- Fe4NiIr5 in C2/m: r²SCAN max. atomic-sphere spin moment m_s 3.15 μ_B
- monoclinic MnNaO2: r2SCAN+U max. atomic-sphere spin moment m_s 3.32 μ_B [measured: ordered moment 2.92 μB (for Mn, neutron powder diffraction)]
- Ge4V3Y2 in P21/c, No. 14: r²SCAN max. atomic-sphere spin moment m_s 1.76 μ_B, energy by which the best altermagnetic configuration is favored over the best non-altermagnetic one -53 meV per magnetic atom
- Hf3FeAl3Si2 in P-62m: r²SCAN max. atomic-sphere spin moment m_s 0.99 μ_B
- CoMn8 in I4/mmm, No. 139: r²SCAN max. atomic-sphere spin moment m_s 3.77 μ_B
- LaSn3V in P63/mmc, No. 194: r²SCAN max. atomic-sphere spin moment m_s 2.01 μ_B, average spin splitting within 1 eV below the valence band maximum 0.053 eV, avg. spin splitting (CBM to CBM + 1 eV) 0.050 eV, maximum current spin polarization 0.0 %, energy by which the best altermagnetic configuration is favored over the best non-altermagnetic one 74 meV per magnetic atom
- ZnAuF6 in P21/c: r²SCAN max. atomic-sphere spin moment m_s 0.41 μ_B, energy by which the best altermagnetic configuration is favored over the best non-altermagnetic one -3.2 meV per magnetic atom
- MnO4W in P21/c, No. 14: r2SCAN+U max. atomic-sphere spin moment m_s 4.15 μ_B, energy by which the best altermagnetic configuration is favored over the best non-altermagnetic one -5.6 meV per magnetic atom [measured: MnO4W (P2/c): ordered moment 4.6 μB (for Mn, at a low temperature, by neutron powder diffraction, on a polycrystal)]
- Br2Cu2O6Sr2Te in P21/c, No. 14: r2SCAN+U max. atomic-sphere spin moment m_s 0.68 μ_B, energy by which the best altermagnetic configuration is favored over the best non-altermagnetic one -9.0 meV per magnetic atom
- Cl6Cs2CuNa in Fm-3m, No. 225: r2SCAN+rVV10 max. atomic-sphere spin moment m_s 0.83 μ_B
- Fe2Ga2IrRhTi2 in P-4m2, No. 115: r²SCAN max. atomic-sphere spin moment m_s 0.80 μ_B
- Li3O4Tc in Pmmn, No. 59: r²SCAN max. atomic-sphere spin moment m_s 0.89 μ_B